Computed values

HSE06 run on SnTe (space group Pnma), +1% uniaxial strain along [010] finished: calculated direct band gap = 0.909 eV; vs experimental value: unstrained SnTe (Fm-3m): band gap = 0.18 eV
MACE-MPA-0 (machine-learned potential) run on CuO6ScSr2 (space group Fm-3m, no. 225) finished: ΔEf = -2.22 eV atom⁻¹
HSE06 run on Al4NbPt2W2 (space group C222, no. 21), under 4 GPa finished: V/N = 15.1 Å³/atom
GFN1-xTB (tight binding) run on Se2W (space group P-6m2, no. 187), biaxially strained by +3% in the (0001) plane (remark: doubtful: it relaxed to a cell whose proportions differ from the given one's by over 8%) finished: V/N = 20.4 Å³/atom; vs experimental value: unstrained Se2W (P63/mmc): volume = 20.26 Å³/atom (diffraction)